AM05 run on CrMn₂Ni [Fm3̄m, no. 225] (remark: doubtful) finished: net magnetic moment μ = 1.2 μB per atom
LDA (VWN) run on Al₃Fe₅ [Im3̄m, no. 229] finished: net magnetic moment μ = 0.7 μB per atom
HLE17 run on Co₂GaY₃ [P4/mmm, no. 123], -2.25% equibiaxial strain in (001), other strain components zero (remark: doubtful) finished: net magnetic moment μ = 0.2 μB per atom
r2SCAN run on CoCu₇ [Fm3̄m, no. 225] (remark: not the ground state) finished: net magnetic moment μ = 0.2 μB per atom
HSE06 run on MnPd2Pb [Fm-3m], +1.2% biaxial strain in the (001) plane finished: net magnetic moment μ = 1.2 μB per atom
r2SCAN run on Mo₂S₄V [C2/m, no. 12] (remark: not the ground state) finished: net magnetic moment μ = 0.4 μB per atom
HISS run on CrGeF6 [P-1], on the lattice of CuGeF6 finished: net magnetic moment μ = 0.5 μB per atom
HSE06 run on Li₃O₄Rh [Cmmm, no. 65] finished: net magnetic moment μ = 0.0 μB per atom
WC run on Fe₂NiTa [P4/mmm, no. 123], at 2.5 GPa finished: net magnetic moment μ = 0.7 μB per atom
rev-vdW-DF2 run on GaNiO₃ [P6₃/mmc, no. 194], (112̄0) biaxial strain, ε = +0.5% finished: net magnetic moment μ = 0.2 μB per atom
r2SCAN run on AgEuMg₂ [Cmcm, no. 63] finished: net magnetic moment μ = 1.8 μB per atom
r2SCAN run on MnFeInGa [Pmmm], -3% biaxial strain in the (010) plane finished: net magnetic moment μ = 1.5 μB per atom
HSE03 run on B₄CoFe₄Ni [C2/m, no. 12] finished: net magnetic moment μ = 1.4 μB per atom
r2SCAN run on MnPd2PtO6 [Cmmm], -0.75% biaxial strain in the (001) plane finished: net magnetic moment μ = 0.5 μB per atom
WC run on Co₃V₂ [I4/mmm, no. 139] finished: net magnetic moment μ = 0.4 μB per atom
PBEsol+SOC run on Fe₃Ge [Pm3̄m, no. 221] finished: net magnetic moment μ = 1.6 μB per atom; vs experiment: net moment = 1.65 μB/atom (by magnetisation measurements)
OFR2 run on Co₄MnY [F4̄3m, no. 216] finished: net magnetic moment μ = 1.6 μB per atom
rSCAN run on Co₂FeGa [Fm3̄m, no. 225] finished: net magnetic moment μ = 1.3 μB per atom; vs experiment: saturation moment per atom = 1.292 μB
vdW-DF-C09 run on BIrMgNi₂ [P4/mmm, no. 123], in the IrNi₂InB lattice finished: net magnetic moment μ = 0.0 μB per atom
HSE06 run on Co₅In [P6̄2m, no. 189] finished: net magnetic moment μ = 1.6 μB per atom
HISS run on cubic Mn₂RuSn [F4̄3m, no. 216], (111) biaxial strain, ε = -0.5% finished: net magnetic moment μ = 2.1 μB per atom
PBEsol+U run on AgAlMnTe₃ [Cm, no. 8] (remark: not the ground state) finished: net magnetic moment μ = 0.8 μB per atom
PBEsol run on Mn₄NbTi [F4̄3m, no. 216] finished: net magnetic moment μ = 0.3 μB per atom
LDA run on NiRhF6 [R-3], -1.2% biaxial strain in the (0001) plane finished: net magnetic moment μ = 0.3 μB per atom
OFR2 run on F₆In₂MnZn [Fm3̄m, no. 225], (110) biaxial strain, ε = -2% finished: net magnetic moment μ = 0.5 μB per atom
PBEsol+SOC run on tetragonal diiron boride finished: net magnetic moment μ = 1.2 μB per atom; vs experiment: saturation moment per atom = 1.27 μB (0 K, absolute saturation)
r²SCANh run on Cl₄InMoO [C2, no. 5] finished: net magnetic moment μ = 0.1 μB per atom
AM05+SOC run on 1T-VSe2 [P-3m1], -2% uniaxial strain along [0001] finished: net magnetic moment μ = 0.2 μB per atom
PBEsol run on ErCoSi [P4/nmm] finished: net magnetic moment μ = 0.9 μB per atom
r²SCAN+rVV10 run on nickel metasilicate [R3̄, no. 148] finished: net magnetic moment μ = 0.4 μB per atom
HSE06 run on Co₂MnSn₃ [Cmmm, no. 65] (remark: doubtful: it relaxed to a cell whose proportions differ from the given one's by over 8%) finished: net magnetic moment μ = 1.2 μB per atom
HSE06 run on FePt₃ [I4/mmm, no. 139] finished: net magnetic moment μ = 1.2 μB per atom; vs experiment: Fe0.25Pt0.75 (alloy, Fm-3m): saturation moment per atom = 0.94 μB (4.2 K, magnetization)